{"compound": "NbFe₄Pd intermetallic", "space_group": "F4̄3m, #216", "method": "r2SCAN", "density of states within about 0.4 eV of the Fermi energy [states/eV per atom]": 0.705, "spin polarization near EF [%]": -44.61, "largest single-site spin moment (m_max) [μB]": 2.633}
{"compound": "ordered Al₀.₅In₀.₅S", "space_group": "Pmn2₁, #31", "method": "TASK", "electron effective mass [m_e]": 0.39}
{"compound": "Hf5Te4", "space_group": "I4/m", "system": "La substituting for Hf (13-fold site), 6.67% La", "method": "PBEsol", "density of states within about 0.4 eV of the Fermi energy [states/eV per atom]": 0.610}
{"compound": "barium thorium silver selenide (Ba₂ThAg₂Se₅)", "space_group": "C2/m, #12", "method": "HSE06", "atomic volume [Å3/atom]": 29.3}
{"compound": "FeCo₃Pd₂ intermetallic", "space_group": "P3m1, #156", "system": "(112̄0) surface, 3.9 Å thin film", "method": "LDA", "calculated E_gap [eV]": 0.00}
{"compound": "ordered Ga₀.₅Al₀.₅Bi", "space_group": "I4̄2d, #122", "method": "PBEsol", "G_VRH [GPa]": 21.28, "VRH-averaged elastic modulus E [GPa]": 54.72, "elastic stiffness c11 [GPa]": 62.36, "elastic stiffness c12 [GPa]": 32.51, "elastic stiffness c13 [GPa]": 32.75, "elastic stiffness c33 [GPa]": 61.76}
{"compound": "Sr6ZnIn", "space_group": "C2/m", "method": "BEEF-vdW", "density of states within about 0.4 eV of the Fermi energy [states/eV per atom]": 0.952}
{"compound": "ordered Ta₃WSe₀.₅S₀.₅Te₇", "space_group": "Pm, #6", "method": "MS-PBEl", "remark": "doubtful: it includes the strain energy of another functional's geometry", "E_mix (ref. Ta₃WSeTe₇ and Ta₃WSTe₇, both R3m) [meV per atom]": -2.817}
{"compound": "TlSe-type In₀.₅Ga₀.₅Se", "system": "(100) surface, 8.1 Å thin film", "method": "HSE06", "work function Φ [eV]": 5.16}
{"compound": "Ca2Nb2O7", "space_group": "Fd-3m", "system": "Si substituting for O (next to 4 Ca), 1 in 28", "method": "r2SCAN", "substitution energy E_sub [eV]": 10.48}
{"compound": "ordered Mg₀.₅Zn₀.₅La₂", "space_group": "P4/mmm, #123", "system": "Sn substituting for Mg (Sn_Mg), 1/4 substitution", "method": "PET-OMat-S (machine-learned potential)", "substitution energy E_sub [eV]": -1.35}
{"compound": "Nb5Au", "space_group": "P2/m", "method": "r2SCAN", "atomic volume [Å3/atom]": 17.7}
{"compound": "Mg₁₂AuIn₃ intermetallic", "space_group": "P4/mmm, #123", "system": "neutral interstitial Ar atom (Arᵢ), periodic cell with 32 atoms", "method": "mBEEF", "density of states within about 0.4 eV of the Fermi energy [states/eV per atom]": 0.381}
{"compound": "Sb3Se2", "space_group": "R-3m", "system": "neutral Sb vacancy (3-fold site), 35-atom cell, Sb-rich", "method": "rVV10", "ΔEf [eV]": 0.64}
{"compound": "Ca₂AgSbS₄", "space_group": "P2/m, #10", "method": "PBE0", "calculated E_gap [eV]": 2.39}
{"compound": "Ge₆SSe₄Te", "space_group": "P1, #1", "system": "neutral Ge vacancy (V_Ge) (site 4 of 6), 24-atom cell, chemical potentials of the pure elements", "method": "LDA", "remark": "doubtful: it includes the strain energy of another functional's geometry", "ΔEf [eV]": 0.63}
{"compound": "iron bismuth tin oxide (FeBi₂SnO₆)", "space_group": "P2₁/c, #14", "system": "(010) surface, 6.0 Å thin film", "method": "PBEsol", "remark": "doubtful: the gap is so narrow that the bands may be crossed or inverted", "calculated E_gap [eV]": 0.14}
{"compound": "platinum palladium selenide (PtPd₄Se₈)", "space_group": "R3̄m, #166", "system": "neutral Pt vacancy (V_Pt), 52-atom cell, chemical potentials of the pure elements", "method": "r2SCAN", "remark": "doubtful", "ΔEf [eV]": 0.05}
{"compound": "calcium platinum germanide (CaPtGe)", "space_group": "P2₁3, #198", "method": "r2SCAN", "formation energy from the elements [eV/atom]": -0.95}
{"compound": "hafnium sulfide (HfS₂)", "system": "2D form", "method": "r2SCAN", "electron affinity χ [eV]": 5.04}
{"compound": "barium calcium zinc antimonide (BaCaZnSb₂)", "space_group": "Cmc2₁, #36", "system": "Ge substituting for Sb (Ge_Sb) (8-fold site), 1/12 substitution", "method": "PET-OMat-S (machine-learned potential)", "substitution energy E_sub [eV]": 1.06}
{"compound": "Fe₄ZnGa intermetallic", "space_group": "C2/m, #12", "system": "(110) surface, 10.5 Å thin film", "method": "HISS", "calculated E_gap [eV]": 0.00}
{"compound": "Ir5Rh4", "space_group": "I4/mmm", "system": "(100) surface, 8.1 Å film", "method": "PBEsol", "surface energy γ [J/m2]": 3.00}
{"compound": "NiAl₅ intermetallic", "space_group": "P4/mmm, #123", "system": "(110) surface, 3.9 Å thin film", "method": "HLE17", "work function Φ [eV]": 5.05}
{"compound": "calcium nickel silver antimonide (Ca₂Ni₃AgSb₄)", "space_group": "P4̄m2, #115", "system": "neutral Sb vacancy (V_Sb) (site 2 of 3), periodic cell with 30 atoms", "method": "MVS", "density of states within about 0.4 eV of the Fermi energy [states/eV per atom]": 0.532}
{"compound": "LaTaO4", "space_group": "I41/a", "method": "HSE06", "atomic volume [Å3/atom]": 14.1, "measured": "LaTaO4 (Cmc21): volume 13.70 Å³/atom (diffraction)"}
{"compound": "silver sulfide (AgS₂)", "space_group": "P2/c, #13", "method": "HSE12s", "calculated largest energy gap near the Fermi level [eV]": 1.352, "calculated E_LUMO − E_HOMO [eV]": 0.000}
{"compound": "CoNiCu3Al5", "space_group": "P4mm", "system": "neutral Al-on-Co antisite, 40-atom cell, from the pure elements", "method": "r2SCAN", "ΔEf [eV]": 2.27}
{"compound": "Hf₂TiRh₃ intermetallic", "space_group": "P4/mmm, #123", "system": "(101) surface, 8.8 Å thin film", "method": "r2SCAN+SOC", "calculated E_gap [eV]": 0.00}
{"compound": "ordered CsNa₀.₅Li₁.₅As", "space_group": "Pm, #6", "system": "neutral Na-on-As antisite (Na_As) (next to 4 Li and 2 Na), 32-atom cell, chemical potentials of the pure elements", "method": "LDA", "remark": "doubtful: it includes the strain energy of another functional's geometry", "ΔEf [eV]": 3.26}
{"compound": "CaScAu₄Al₂ intermetallic", "space_group": "R3̄m, #166", "system": "neutral Sc-on-Ca antisite (Sc_Ca), periodic cell with 32 atoms", "method": "r2SCAN+SOC", "density of states within about 0.4 eV of the Fermi energy [states/eV per atom]": 0.389}
{"compound": "Mo₂Cr₂CN₃", "space_group": "P3m1, #156", "system": "vanadium substituting for Cr (site 1 of 2), x_V = 25%", "method": "TPSS", "density of states within about 0.4 eV of the Fermi energy [states/eV per atom]": 0.451}